First-principles data

formula	space group	method	volume [Å³ per atom]	measured
CeNiSn	F-43m	r²SCAN	22	CeNiSn (Pnma): volume = 21.77 Å³/atom (diffraction)
ZrGe	Cmcm	r²SCAN	19	-
Y3Pd2	R-3	r²SCAN	25	-
Ti3In	Pm-3m	r²SCAN	19	-
Sr2(BO3)(IO3)	Pm	r²SCAN	15	-
Re2O5N	P4/mmm	r²SCAN	13	-
CsNaLi3Cl5	Pm	r²SCAN	25	-
Heusler Ni2ZnGe	-	r²SCAN	12	-